Calculated properties

According to DFT-HSE06, orthorhombic Ca$_3$SiO [#74] (+0.5% uniaxial deformation along [010]) has a calculated smallest direct gap of 0.594 eV, an energy relative to the unstrained cell of 0.165 meV/atom and a uniaxial stress, positive in tension of 0.598 GPa. As measured, unstrained Ca3SiO (Imma) has a band gap of 0.87 eV (powder, diffuse reflectance).
At the DD-RSH-CAM level, CO2 [Pnma] (at 1.5 GPa) shows a calculated smallest direct gap of 12.23 eV.
At the r2SCAN+D3(BJ) level, C10H10I4N2Pt [C2/m] shows a calculated smallest direct gap of 0.627 eV.
At the AM05 level, monoclinic BaCuBiS$_3$ [#11] (+1.5% uniaxial deformation along [010]) shows a calculated smallest direct gap of 0.849 eV.
At the evGW0@PBEsol level, monoclinic scandium chloride [#14] (at 8 GPa) shows a calculated smallest direct gap of 5.477 eV.
According to DFT-HSE06, monoclinic potassium cyanide [#9] (at 1.5 GPa) has a calculated smallest direct gap of 6.659 eV and a median energy of the optical transitions of 12.00 eV.
According to DFT-HSE06, rhombohedral Al$_7$Sb$_5$As$_2$ [#160] has a calculated smallest direct gap of 1.147 eV.
According to TASK, triclinic Cu$_2$Ga$_4$S$_6$IBr [#1] (at 4.5 GPa) has a calculated smallest direct gap of 1.839 eV.
At the DFT-HSE06 level, zinc-blende CdSe [F-43m] (+1.6% biaxial strain in the (110) plane) shows a calculated smallest direct gap of 1.357 eV, a hole mass (harmonic mean over directions) of 0.274 m_e, an energy relative to the unstrained cell of 3.479 meV/atom and a mean in-plane stress, positive in tension of 1.279 GPa. Experiment gives unstrained CdSe (P63mc) a hole mass of 0.6 m_e (density-of-states). Experiment gives unstrained CdSe (zinc blende, F-43m) a band gap of 1.71 eV.
According to DFT (LDA), trigonal ordered Hg$_{0.25}$Zn$_{0.75}$S [#156] has a calculated smallest direct gap of 0.664 eV.
According to HSEsol, Zn3STe2 [P3m1] has a calculated smallest direct gap of 1.099 eV.
According to sX-LDA, triclinic C$_{10}$HgMn$_2$O$_{10}$ [#2] (at 1.5 GPa) has a calculated smallest direct gap of 3.380 eV.
According to GW (G0W0 from r2SCAN), orthorhombic digallium pentatelluride [#36] has a calculated smallest direct gap of 1.518 eV. Experimentally, Ga2Te5 (I4/m) has a smallest direct gap of 1.36 eV (film, optical absorption corrected for scattering).
According to DFT-PBEsol, tetragonal SrMoS$_4$ [#141] (+1.5% equibiaxial strain in (001)) has a calculated smallest direct gap of 1.017 eV.
According to HSE06+D3, orthorhombic C$_4$H$_{11}$NO$_2$S [#31] (+1.12% [100]/[001] shear strain) has a calculated smallest direct gap of 8.098 eV, a hole mass (harmonic mean over directions) of 1.464 m_e, an energy relative to the unstrained cell of 0.055 meV/atom and a shear stress of 0.175 GPa.
At the HSEsol level, orthorhombic calcium orthostannate [#55] (-1.5% equibiaxial strain in (010)) shows a calculated smallest direct gap of 4.604 eV. Measurements on unstrained Ca2SnO4 (Pbam) find a band gap of 5.05 eV.
At the revTPSS level, rhombohedral NiPbH$_6$ [#166] ((10-10) biaxial strain, ε$_∥$ = +2.4%, ε$_⊥$ = 0) shows a calculated smallest direct gap of 2.670 eV.
According to GW (G0W0 from HSE06), orthorhombic Ca$_2$Ga$_2$O$_5$ [#46] has a calculated smallest direct gap of 4.835 eV.
At the HSE06+D3(BJ) level, monoclinic benzene (C$_6$H$_6$) [#14] shows a calculated smallest direct gap of 5.423 eV.
According to evGW0@PBEsol, InAl3P4 [Amm2] (-2% biaxial strain in the (100) plane) has a calculated smallest direct gap of 2.049 eV.
According to DFT-HSE06, monoclinic Zn$_2$Si$_2$P$_3$Bi [#5] has a calculated smallest direct gap of 1.361 eV and a hole mass (harmonic mean over directions) of 0.225 m_e.
At the r2SCAN+D3(BJ)-ATM level, triclinic SiH$_3$F$_2$NOS [#2] (at 0.5 GPa) shows a calculated smallest direct gap of 6.145 eV.
According to WC, monoclinic BiAlB$_2$O$_6$ [#5] (+3.38% [100]/[010] shear strain) has a calculated smallest direct gap of 4.432 eV.
At the DD-r2SCANH level, monoclinic C$_2$H$_8$FN$_4$O$_4$P [#9] (-1.6% uniaxial deformation along [001]) shows a calculated smallest direct gap of 9.313 eV.